Computed values

InAlAsSb (P3m1); LDA (remark: doubtful: so small a gap may close between the k-points); theoretical energy band gap: 0.03 eV
Ga2TeSe, 2D form, uniaxially strained in-plane by +2%, normal to a shortest lattice vector; HSE06@PBE; theoretical energy band gap: 1.83 eV
1T-SnSe2; GW (G0W0@PBE); theoretical energy band gap: 0.73 eV; vs experimental value: band gap 1.31 eV (indirect absorption edge at 5-300 K)
monoclinic ZrO2 (P21/c); HSE06; theoretical energy band gap: 5.19 eV; vs experimental value: band gap 5.5 eV
hexagonal BaS (P6_3/mmc), initial structure: wurtzite; r2SCAN; theoretical energy band gap: 2.90 eV; vs experimental value: BaS (phase not stated): band gap 3.81 eV (2 K, indirect, X-Γ)
rhombohedral ScAlN2 (R-3m); r2SCAN; theoretical energy band gap: 0.88 eV
cubic InF3 (Pm-3m); HSEsol; theoretical energy band gap: 5.75 eV; vs experimental value: InF3 (R-3c): band gap 8.2 eV
cubic Na2O (Pn-3m); PBEsol; theoretical energy band gap: 0.64 eV